monoclinic MgSbF$_{5}$ (P2$_{1}$/c) (+1.6% biaxial strain in the (010) plane) was studied in PET-MAD-S 1.6 (machine-learned potential), where its strain-induced change in total energy equals 1.601 meV atom⁻¹ and its mean in-plane stress σ$_{∥}$ (positive = tensile) equals 1.152 GPa. Within rev-vdW-DF2, tetragonal NbOCl$_{3}$ (P4$_{2}$/mnm) (-2.4% biaxial strain in the (001) plane) is found to have a V/N of 21.6 Å^3/atom. As measured, unstrained NbOCl3 (P42/mnm) has a volume of 23.40 Å³/atom (diffraction). Within DFT-r2SCAN, orthorhombic Na$_{6}$Cl$_{5}$Br (Cmmm) (-1.5% biaxial strain in the (010) plane, other dimensions held) is found to have a m$_{e}$* of 0.39 m_e. Within vdW-DF-cx, hexagonal WSSe (P$\bar{6}$m2) (-3% biaxial strain in the (0001) plane) is found to have a directionally averaged hole effective mass (harmonic mean) of 0.708 m_e, a strain-induced change in total energy of 30.97 meV atom⁻¹ and a mean in-plane stress σ$_{∥}$ (positive = tensile) of -9.237 GPa. rhombohedral ordered Hf$_{0.5}$Zr$_{0.5}$O$_{2}$ (R$\bar{3}$m) (on the lattice of HfVO4) was studied in DFT-PBEsol, where its average nearest-neighbour interatomic distance equals 2.093 Å and its average Zr-site bond length (8 nearest neighbors) equals 2.114 Å. Within DFT-PBE, NiAs-type FeO (+3% uniaxial strain along [11-20]) is found to have a total magnetic moment per atom of 0.00 μB per atom. A two-dimensional (2D) nanosheet of CuSnO$_{2}$ was studied in DFT-r2SCAN, where its mean density of states in a window of roughly ±0.2 eV centred on E$_{F}$ equals 0.213 states/eV per atom. Within PBE0, sulvanite-type Cu$_{3}$TaSe$_{4}$ is found to have a calculated energy gap of 3.26 eV. In the lab, Cu3TaSe4 (P-43m) shows a band gap of 2.36 eV (powder, optical measurement). orthorhombic LiNO2 (#44) was studied in MACE-MPA-0+D3(BJ) (machine-learned potential), where its lowest ω$_{opt}$(Γ) (< 0 if imaginary) equals 154.3 cm-1. Li2ScBiS4 (C2/m) was studied in MACE-MPA-0 (machine-learned potential), where its enthalpy of formation equals -1.25 eV per atom. orthorhombic AgAlO$_{2}$ (Pna2$_{1}$) (-2.4% biaxial strain in the (010) plane) was studied in WC, where its strain-induced change in total energy equals 5.631 meV atom⁻¹ and its mean in-plane stress σ$_{∥}$ (positive = tensile) equals -2.878 GPa. trigonal Ti$_{4}$V$_{2}$CN (P$\bar{3}$m1) was studied in SevenNet-0 (machine-learned potential), where its bulk elastic modulus equals 154 GPa. cubic CoTiF$_{6}$ (Fm$\bar{3}$m) (on the lattice of CoZrF6) was studied in DFT-HSE06, where its total magnetic moment per atom equals 0.38 μB per atom. Within DFT-PBEsol, orthorhombic FeSb$_{2}$ (Pnnm) is found to have a largest local spin magnetic moment μ$_{spin}$ of 1.281 Bohr magnetons. tetragonal ordered Sn$_{0.1}$Si$_{0.4}$Ge$_{0.5}$ (I$\bar{4}$) (+1% uniaxial strain along [001]) was studied in AM05, where its calculated energy gap equals 0.58 eV. Within DFT-PBEsol, cubic ordered Ta$_{0.5}$Nb$_{0.5}$W (F$\bar{4}$3m) (at 12 GPa) is found to have a mean density of states in a window of roughly ±0.2 eV centred on E$_{F}$ of 0.598 states/eV per atom and an avg. Fermi velocity v$_{F}$ of 7.757 10⁵ m/s. Within BLYP, Cs2LiLaF6 (Fm-3m) is found to have a lowest ω$_{opt}$(Γ) (< 0 if imaginary) of 53.00 cm-1. Na2Cd3Te4 (P-43m) (at 1 GPa) was studied in DFT-PBEsol (remark: doubtful), where its ⟨ε$_{∞}$⟩ equals 7.418. CuIn2Al3O8 (Cm) (+1.6% biaxial strain in the (001) plane) was studied in DFT (LDA), where its largest local spin magnetic moment μ$_{spin}$ equals 0.001 Bohr magnetons. rhombohedral ordered Ta$_{0.25}$Nb$_{0.75}$P (R$\bar{3}$m) was studied in optB88-vdW (remark: doubtful: it includes the strain energy of another functional's geometry), where its enthalpy of formation equals -0.58 eV per atom. trigonal AuCuSnBi (P3m1) was studied in DFT-PBEsol, where its V/N equals 21.8 Å^3/atom. trigonal GeBiSb$_{3}$S$_{7}$ (P3m1) was studied in rev-vdW-DF2, where its m$_{e}$* equals 0.21 m_e. monoclinic MnFeAs$_{2}$O$_{6}$ (Cm) (+1% biaxial strain in the (001) plane) was studied in DFT-PBE, where its a-axis length equals 5.912 Å, its cell length b equals 5.615 Å, its cell length c equals 8.091 Å, its density ρ equals 4.428 g/cm³, its average nearest-neighbour interatomic distance equals 1.863 Å and its shortest As–neighbor distance in the first coordination shell equals 1.839 Å. Within optB88-vdW, monoclinic FeNi$_{3}$B$_{4}$ (Pm) is found to have a total magnetic moment per atom of 0.06 μB per atom.